At the MACE-MPA-0 (machine-learned potential) level, tetragonal rutile vanadium dioxide shows a modulus of rigidity (Hill average) of 85.20 GPa, a VRH-averaged elastic modulus E of 225.2 GPa, an elastic constant C11 of 272.8 GPa, an elastic constant C12 of 166.8 GPa, an elastic constant C13 of 169.9 GPa and an elastic constant C33 of 344.7 GPa. At the optB88-vdW level, Hf2TiSe6 (#164) shows an E_f of -1.32 eV atom⁻¹. According to SevenNet-0 (machine-learned potential), NaLa2FeO6 (#148) (remark: without LO-TO splitting) has a highest-frequency Γ mode without LO–TO splitting of 565 cm-1. At the RPBE level, Cd4Sb2O (#139) shows a mean density of states in a window of roughly ±0.2 eV centred on E_F of 0.258 states/eV per atom. At the PET-MAD-S 1.6 (machine-learned potential) level, AlInGa2Sb4 (#115) (-1.5% (100) biaxial strain) shows a volume of 29.9 Å³/atom. According to DFT-PBEsol, HfTiTa2O8 (#21) has a magnetic moment per atom of 0.11 μ_B/atom. According to MACE-MPA-0+D3(BJ) (machine-learned potential), ZrHfO4 (#14) (-2.25% strain along the [001] axis, no transverse cell relaxation) has a frequency of the lowest Γ-point optical mode (negative values denote imaginary frequencies) of 81.37 cm-1. According to DFT-PBE, strontium hafnate (#74) has an effective mass of electrons of 0.60 m0. According to DFT (r2SCAN), PdAuAg6 (#123) has a lattice parameter along the a axis of 4.081 Å, a c-axis length of 8.158 Å, a mass density of 11.62 g/cc, a mean NN distance of 2.868 Å, a d_min(Au–first shell) of 2.885 Å and a maximum first-shell bond length around gold of 2.907 Å. According to DFT-PBE, Ge3Si3N8 (#5) (-2.4% (010) biaxial strain) has a maximum first-shell bond length around germanium of 1.870 Å and an out-of-plane strain normal to (010) of 2.593 %. According to hybrid DFT (HSE06), Al3PAs2 (#44) has a calculated VBM–CBM gap of 2.12 eV. According to DFT-PBE, Ru6Rh7Co (#156) (-2% (0001) biaxial strain) has a volume of 13.4 Å³/atom. According to GW (G0W0 from PBE), Ga2PAs (P-4m2) (-0.5% biaxial strain in the (100) plane) has a calculated lowest direct bandgap of 1.782 eV. In the lab, GaP0.5As0.5 (alloy, F-43m) shows a smallest direct gap of 2.04 eV (polycrystal, 1e+17 carriers per cm³, 300 K, electroreflectance). According to DFT-PBEsol, BaSrPt10 (#191) (-2% (0001) biaxial strain) has a mean density of states in a window of roughly ±0.4 eV centred on E_F of 0.725 states/eV per atom. At the DFT (LDA) level, Cr2AlBi (P21) (+3% biaxial strain in the (001) plane) shows a mean density of states in a window of roughly ±0.2 eV centred on E_F of 1.062 states/eV per atom, a spin polarisation of the electronic states near the Fermi level of 36.66 %, a largest single-site spin moment (m_max) of 1.153 Bohr magnetons, a strain energy of 14.11 meV per atom and an average in-plane normal stress (+ tensile, − compressive) of 4.588 GPa. At the PBE+rVV10L level, a sheet of VWS2Se2 (on the lattice of NbWS2Se2) (remark: doubtful: the average over energy may be far from the value at the Fermi level itself, and can even change the other way) shows a mean density of states in a window of roughly ±0.2 eV centred on E_F of 0.453 states/eV per atom. According to Stillinger-Weber (force field), CdZnSeTe (P3m1) (+2.4% uniaxial strain along [11-20]) has a volume of 28.1 Å³/atom. At the PW91 level, Ta3Se8 (#148) (remark: doubtful: it includes the strain energy of another functional's geometry) shows an E_f of -0.40 eV atom⁻¹. At the GFN1-xTB (tight binding) level, W3MoS7Se (#156) (under uniaxial strain of -1% in the [1-100] direction) (remark: doubtful) shows an effective mass of electrons of 1.22 m0. At the GFN1-xTB (tight binding) level, Ga6P5As (P-4m2) (+1% uniaxial strain along [100]) shows a strain energy of 0.682 meV per atom and a uniaxial stress (tension positive) of 0.958 GPa. According to rSCAN, potassium manganese fluoride (#123) (at the lattice parameters of KFeF3) has a largest single-site spin moment (m_max) of 4.580 Bohr magnetons. Measurements on KMnF3 (Pnma) find an ordered moment of 4.8 μB (for Mn, give or take 0.2, at 10 K, by neutron diffraction, on a powder). At the DFT-PBE level, YSc6AlN8 (C2/m) shows an E_f of -1.73 eV atom⁻¹. At the rev-vdW-DF2 level, boron nitride (#187) (optimized from the WC prototype) shows an E_f of 1.17 eV atom⁻¹. As measured, BN (phase not stated) has a formation enthalpy of -254.4 kJ/mol, or -1.318 eV/atom (298 K). According to DFT-PBE, GeHf2O6 (#21) (remark: doubtful) has a hole eff. mass (directional harmonic avg.) of 2.789 m0. At the rev-vdW-DF2 level, WMoSeSTe2 (#156) (under uniaxial strain of +0.8% in the [11-20] direction) shows a hole eff. mass (directional harmonic avg.) of 1.056 m0, a strain energy of 0.624 meV per atom and a uniaxial stress (tension positive) of 1.196 GPa. According to DFT (r2SCAN), CdHgSeTe (#25) (applied [001]–[010] shear of +3.6%) has a mean NN distance of 2.720 Å, a d_min(Cd–first shell) of 2.681 Å and a maximum first-shell bond length around cadmium of 2.822 Å. At the GFN1-xTB (tight binding) level, SnSi7C8 (#160) shows a calculated lowest direct bandgap of 2.507 eV. At the hybrid DFT (HSE06) level, Ba3Ti2SnO9 (#25) shows a calculated lowest direct bandgap of 3.879 eV. According to DFT-PBEsol, HgZnGaP2 (#10) (at the lattice parameters of HgZnGaAs2) has a mean density of states in a window of roughly ±0.2 eV centred on E_F of 0.395 states/eV per atom. At the DFT-PBEsol level, fcc copper shows a mean density of states in a window of roughly ±0.2 eV centred on E_F of 0.297 states/eV per atom, an average v_F of 10.96 10⁵ m/s and a melting temperature T_m of 1391 K. In experiments on it, the melting point is 1083 °C, or 1356 K (fcc, in vacuum). At the GFN1-xTB (tight binding) level, a 2D slab of WMo3S8 (+4.5% uniaxial strain along the shortest lattice vector, other dimensions fixed) shows a calculated lowest direct bandgap of 1.300 eV. According to PET-OMAD-S (machine-learned potential), delta-Ni5Ga3 (under uniaxial strain of +2% in the [001] direction) has a volume of 11.5 Å³/atom. In the lab, unstrained Ni5Ga3 (Cmmm) shows a volume of 11.92 Å³/atom (diffraction).